crystal  symmetry  system  theory  remark  highest phonon wavenumber at q = 0 (without LO–TO splitting) [1/cm]  experimental value
Pb6S3SeTe2  C2/m, monoclinic  -  HSE06  without LO-TO splitting  186  -
half-Heusler CuMgBi  -  -  HSE06  without LO-TO splitting  184  -
Rb2AgAuTe2  P-6m2  -  PBEsol  without LO-TO splitting  149  -
In4Al2P3Sb3  P3m1, trigonal  -  r2SCAN  without LO-TO splitting  426  -
CuSn4  Ccce, orthorhombic  +2% uniaxial strain along [010], other dimensions held  r2SCAN  without LO-TO splitting  143  -
Zr2GaP  R-3m, rhombohedral  -  PET-MAD-S 1.6 (machine-learned potential)  without LO-TO splitting  353  -
Hf2VIrO8  Cmm2, orthorhombic  -  r2SCAN  without LO-TO splitting  807  -
Pt2CuAl  I4/mmm, tetragonal  -  r2SCAN  without LO-TO splitting  283  -
Se2S  C2, monoclinic  -  MACE-MPA-0+D3(BJ) (machine-learned potential)  without LO-TO splitting  294  -
Rh2ZnAl  Fm-3m, cubic  +1% uniaxial strain along [001]  MACE-MPA-0 (machine-learned potential)  without LO-TO splitting  278  -
oxalonitrile  Pbca, orthorhombic  at 3 GPa  HSE06+D3  without LO-TO splitting  2511  C2N2 (Pbca) at ambient pressure: highest zone-centre phonon 2340 cm⁻¹ (20 K, Raman spectroscopy)
Ca2AlAsO6  Fm-3m, cubic  on the lattice of Sr2AlAsO6  r2SCAN  without LO-TO splitting  807  -
VSnS2Se2  P-3m1  +1% biaxial strain in the (0001) plane  rVV10  without LO-TO splitting  335  -
TaCo2In  Fm-3m, cubic  on the lattice of TaRu2In  HSE06  without LO-TO splitting  189  -
CdSiN2  I-42d, tetragonal  +2.4% biaxial strain in the (001) plane, other dimensions held  HSE06  without LO-TO splitting  884  -
LiScSn2O6  R3, rhombohedral  +2.4% uniaxial strain along [0001]  rigid-ion Morse (force field)  without LO-TO splitting  776  -
NaO3  P21  at 5 GPa  PBEsol  without LO-TO splitting  1079  -
In3Al2P2Sb3  R3m  -  PET-OMat-S (machine-learned potential)  without LO-TO splitting  398  -
Zr2Pt2GaSb  I-42d, tetragonal  -  PET-MAD-S 1.6 (machine-learned potential)  without LO-TO splitting  223  -
LuInNb2O8  Cm, monoclinic  -  PBEsol  without LO-TO splitting  866  -
NiCu2Sn2  P-6m2, hexagonal  -  r2SCAN  without LO-TO splitting  244  -
IrPdO4  Cmmm, orthorhombic  +2.25% biaxial strain in the (001) plane  SevenNet-0 (machine-learned potential)  without LO-TO splitting  612  -
MgTiCuZn  F-43m, cubic  at 15 GPa  PET-OMat-S (machine-learned potential)  without LO-TO splitting  338  -
tetradymite-type Sb2SeTe2  -  -  vdW-DF3-opt2  without LO-TO splitting  174  highest zone-centre phonon 168 cm⁻¹ (rhombohedral tetradymite-type, 300 K, polarised micro-Raman)